First-principles data

P-site Si (Si_P) in In₅NP₄ [I4̄] (1 in every 16 substituted) was studied in r2SCAN, where its cell parameter a equals 9.029 Å, its length of lattice vector c equals 5.745 Å, its mean distance between the dopant and its 4 nearest neighbours equals 2.565 Å and its relative change in volume per atom equals 0.443 %. Bi-site Sn (Sn_Bi) in CoBiAsO₅ [P1̄] (1 in every 4 substituted) was studied in r2SCAN, where its cell parameter a equals 5.249 Å, its b equals 6.858 Å, its length of lattice vector c equals 6.740 Å, its mean distance between the dopant and its 5 nearest neighbours equals 2.263 Å and its relative change in volume per atom equals -1.371 %. Within PBEsol, SrLaAgZn [Pm] is found to have a cell parameter a of 4.039 Å, a b of 4.754 Å, a length of lattice vector c of 6.197 Å, a density of 5.899 g cm⁻³, an average nearest-neighbor distance of 3.019 Å and a mean bond length at the Sr site for 7-fold coordination of 3.266 Å. Within HSE06, GaAlP₂ [R3̄m] is found to have a cell parameter a of 3.855 Å, a length of lattice vector c of 38.84 Å, a density of 3.162 g cm⁻³, an average nearest-neighbor distance of 2.297 Å and a minimum distance between any two atoms of 2.206 Å. Sn-site W (W_Sn) (site 1 of 2) in tin disulfide [R3̄m] (1 in every 12 substituted) was studied in r²SCAN+rVV10, where its cell parameter a equals 3.660 Å, its length of lattice vector c equals 53.21 Å, its mean distance between the dopant and its 6 nearest neighbours equals 2.422 Å and its relative change in volume per atom equals -0.988 %. Within r2SCAN, Fe-site Rh (Rh_Fe) (next to 4 Fe and 4 Ge) in Fe₂CoGe [F4̄3m] (1 in every 16 substituted) is found to have a cell parameter a of 5.711 Å, a mean distance between the dopant and its 8 nearest neighbours of 2.535 Å and a relative change in volume per atom of 1.163 %. Within r²SCAN+rVV10, ScGe₂BiSe₅ [P3m1] is found to have a cell parameter a of 3.890 Å and a length of lattice vector c of 17.39 Å. Sn3Ge5SeTe7 [P1] was studied in PBEsol, where its cell parameter a equals 4.231 Å, its b equals 7.483 Å and its length of lattice vector c equals 14.09 Å. Within r2SCAN, C-site B (B_C) in Sc₂ZrAlC [P4/mmm] (1 in every 6 substituted) is found to have a cell parameter a of 4.491 Å, a length of lattice vector c of 4.571 Å, a mean distance between the dopant and its 6 nearest neighbours of 2.291 Å and a relative change in volume per atom of 1.311 %. CmO [Fm3̄m] was studied in PBEsol (remark: not the ground state), where its cell parameter a equals 4.887 Å, its density equals 14.97 g cm⁻³, its average nearest-neighbor distance equals 2.443 Å and its ⟨Cm–X⟩ bond distance for the 6 nearest neighbors equals 2.443 Å. double perovskite La₂NiPtO₆ was studied in r2SCAN, where its cell parameter a equals 5.564 Å, its b equals 5.660 Å and its length of lattice vector c equals 9.647 Å. Experimentally, it has a = 5.574, b = 5.63 Å (X-ray powder Rietveld, on the paper's own axes). Within PBEsol, tantala [Cmmm] is found to have a cell parameter a of 3.845 Å, a b of 13.01 Å and a length of lattice vector c of 3.863 Å.